{"formula": "sodium arsenide (Na3As)", "sg": "P63/mmc, hexagonal", "xc": "DFT (PBEsol)", "volume [Å³/atom]": 24.8, "measured": "volume = 25.17 Å³/atom (diffraction)"}
{"formula": "Sc2Ge2Se2S3", "sg": "P3m1, trigonal", "case": "+1% (0001) biaxial strain, out-of-plane dimension fixed", "xc": "PBEsol0", "remark": "doubtful: it includes the strain energy of another functional's geometry", "energy relative to the unstrained cell [meV/atom]": 10.45}